First-principles data

Compound; Symmetry; Case; Functional; Remark; Result; observed
orthorhombic Al₅SrZn₂; Immm; substitutional Tl on the Al site (7-fold site), 1 in every 20 substituted; r²SCAN; -; "a 4.228 Å; length of lattice vector b 7.314 Å; cell length c 10.08 Å; mean dopant–neighbour distance over the 7 closest atoms 2.884 Å; change in average atomic volume 1.831 %"; -
NiAs-type BaO; P63/mmc; -; HSE06; -; "a 3.782 Å; cell length c 6.595 Å; crystallographic density D_x 6.234 g/cm^3; average nearest-neighbor distance 2.736 Å; smallest interatomic separation 2.736 Å"; BaO (cubic, Fm-3m): density = 5.992 g/cm³ (single crystal, 298 K)
cubic STeW; F4̄3m; -; r²SCAN; doubtful: the cell's symmetry or starting geometry may have kept it from a lower structure; a 10.29 Å; -
ScAgSe2; R3m; -; r²SCAN; -; "a 3.924 Å; cell length c 21.40 Å"; -
tetragonal Co₂NbRh; P4/mmm; substitutional Fe on the Rh site, 1 in every 8 substituted; r²SCAN; -; "a 3.716 Å; cell length c 3.730 Å; mean dopant–neighbour distance over the 12 closest atoms 2.610 Å; change in average atomic volume 1.612 %"; -
monoclinic BaNSnSr₂; P2/m; substitutional Eu on the Ba site, 1 in every 6 substituted; PBEsol; -; "a 5.220 Å; length of lattice vector b 5.222 Å; cell length c 5.238 Å; mean dopant–neighbour distance over the 2 closest atoms 2.270 Å; change in average atomic volume -1.574 %"; -
hexagonal Co₁₂P₇Y₂; P6̄; substitutional La on the Y site (15-fold site), 1 in every 4 substituted; r²SCAN; -; "a 8.933 Å; cell length c 3.653 Å; mean dopant–neighbour distance over the 15 closest atoms 2.955 Å; change in average atomic volume 1.244 %"; -
rhombohedral BiInTe₂; R3m; substitutional Tl on the In site, 1 in every 7 substituted; r²SCAN; -; "a 4.464 Å; mean dopant–neighbour distance over the 6 closest atoms 3.478 Å; change in average atomic volume 0.367 %"; -
Sc2NbZn; P4/mmm; Mo substituting for Nb, 1 in 8; r²SCAN; -; "a 3.125 Å; cell length c 7.940 Å; mean dopant–neighbour distance over the 12 closest atoms 3.079 Å; change in average atomic volume -0.653 %"; -
Mg2YAg; F-43m; -; r²SCAN; -; "a 7.086 Å; crystallographic density D_x 4.580 g/cm^3; average nearest-neighbor distance 3.069 Å; smallest interatomic separation 3.069 Å"; -
hexagonal Ag₂Mg₃Sr; P6/mmm; -; r²SCAN; -; "a 6.047 Å; cell length c 4.579 Å"; -
monoclinic CCu₄Se₇Sn₂Zn₂; Cm; dopants far apart; r²SCAN; -; "a 23.91 Å; length of lattice vector b 7.742 Å; cell length c 7.868 Å; shortest C–C distance 6.831 Å"; -
Fe2CoPt3; Cmmm; -; r²SCAN; -; "a 3.818 Å; length of lattice vector b 11.56 Å; cell length c 7.466 Å; crystallographic density D_x 15.23 g/cm^3; average nearest-neighbor distance 2.662 Å; smallest interatomic separation 2.652 Å"; -
TaCu3; P4/mmm; Ni substituting for Cu (13-fold site), 1 in 24; r²SCAN; -; "a 2.834 Å; cell length c 6.512 Å; mean dopant–neighbour distance over the 13 closest atoms 2.674 Å; change in average atomic volume -0.328 %"; -
tetragonal C₂CsCu; P4₂/mmc; -; r²SCAN; -; "a 4.906 Å; cell length c 9.302 Å"; a = 4.941 Å (X-ray powder diffraction)
hexagonal HfN; P6₃/mmc; -; r²SCAN; -; "a 3.133 Å; cell length c 5.415 Å; crystallographic density D_x 13.89 g/cm^3; average nearest-neighbor distance 2.259 Å; smallest interatomic separation 2.259 Å"; HfN (Fm-3m): density = 14 g/cm³ (theoretical density)
thortveitite-type Ge₂In₂O₇; -; substitutional Te on the Ge site, 1 in every 6 substituted; HSE06; -; "a 6.645 Å; length of lattice vector b 8.970 Å; cell length c 4.963 Å; mean dopant–neighbour distance over the 4 closest atoms 1.955 Å; change in average atomic volume 0.267 %"; -
trigonal CNNbTa; P3m1; substitutional P on the C site, 1 in every 9 substituted; r²SCAN; -; "a 3.020 Å; cell length c 5.786 Å; mean dopant–neighbour distance over the 6 closest atoms 2.371 Å; change in average atomic volume 2.353 %"; -
hexagonal CaHgO₂; P6₃/mmc; substitutional In on the Ca site, 1 in every 8 substituted; r²SCAN; -; "a 3.549 Å; cell length c 12.51 Å; mean dopant–neighbour distance over the 6 closest atoms 2.222 Å; change in average atomic volume -1.122 %"; -
Ge7SSe2Te4; Cm; As substituting for Te (site 2 of 4), 1 in 12; r²SCAN; -; "a 7.849 Å; length of lattice vector b 4.001 Å; cell length c 23.24 Å; mean dopant–neighbour distance over the 6 closest atoms 2.861 Å; change in average atomic volume -0.404 %"; -
orthorhombic KNaS; Pnma; substitutional Se on the S site, 1 in every 8 substituted; r²SCAN; -; "a 7.821 Å; length of lattice vector b 4.655 Å; cell length c 8.340 Å; mean dopant–neighbour distance over the 9 closest atoms 3.151 Å; change in average atomic volume 1.491 %"; -
ScTi3As2; I4mm; -; r²SCAN; -; "a 3.741 Å; cell length c 14.49 Å"; -
tetragonal Ag₃Au; I4/mmm; substitutional Hg on the Au site, 1 in every 8 substituted; r²SCAN; -; "a 4.110 Å; cell length c 8.265 Å; mean dopant–neighbour distance over the 12 closest atoms 2.935 Å; change in average atomic volume 0.649 %"; -
tetragonal Li₂Rb₂SeTe; P4mm; -; PBEsol; -; "a 4.727 Å; cell length c 7.683 Å; crystallographic density D_x 3.786 g/cm^3; average nearest-neighbor distance 2.986 Å; average distance between Se and its 4 nearest neighbours 2.711 Å"; -
tetragonal Ba₂O₅Sc₂; P4/mmm; substitutional Pb on the Ba site (8-fold site), 1 in every 8 substituted; r²SCAN; -; "a 4.145 Å; cell length c 8.264 Å; mean dopant–neighbour distance over the 8 closest atoms 2.812 Å; change in average atomic volume 0.109 %"; -
AlN; Fm-3m; Sb substituting for Al, 1 in 27; r²SCAN; -; "a 4.089 Å; mean dopant–neighbour distance over the 6 closest atoms 2.214 Å; change in average atomic volume 3.811 %"; -
hexagonal Al₅W; P6₃22; substitutional Re on the W site, Re doping level: 12.5%; r²SCAN; -; "a 4.864 Å; cell length c 8.814 Å; mean dopant–neighbour distance over the 12 closest atoms 2.762 Å; change in average atomic volume -0.388 %"; -
tetragonal Au₄HfMn; P4/mmm; -; PBEsol; -; "a 3.456 Å; cell length c 8.607 Å; crystallographic density D_x 16.50 g/cm^3; average nearest-neighbor distance 2.803 Å; smallest interatomic separation 2.750 Å"; -
monoclinic AlCu₂GaS₂Se₂; C2; substitutional Cl on the S site, Cl doping level: 25%; r²SCAN; -; "a 7.795 Å; length of lattice vector b 11.00 Å; cell length c 5.627 Å; mean dopant–neighbour distance over the 4 closest atoms 2.659 Å; change in average atomic volume 4.426 %"; -
Mn2IrCo2PtAl2; P-4m2; Ru substituting for Ir, 1 in 4; PBEsol; -; "a 4.149 Å; cell length c 5.858 Å; mean dopant–neighbour distance over the 8 closest atoms 2.514 Å; change in average atomic volume -0.378 %"; -
tetragonal AsGa₄Sb₃; P4̄m2; -; r²SCAN; -; "a 4.262 Å; cell length c 12.01 Å"; -
2H-Se₂Ta; -; substitutional Hf on the Ta site, 1 in every 8 substituted; r²SCAN+D3(BJ); -; "a 3.473 Å; cell length c 12.99 Å; mean dopant–neighbour distance over the 6 closest atoms 2.647 Å; change in average atomic volume 1.714 %"; -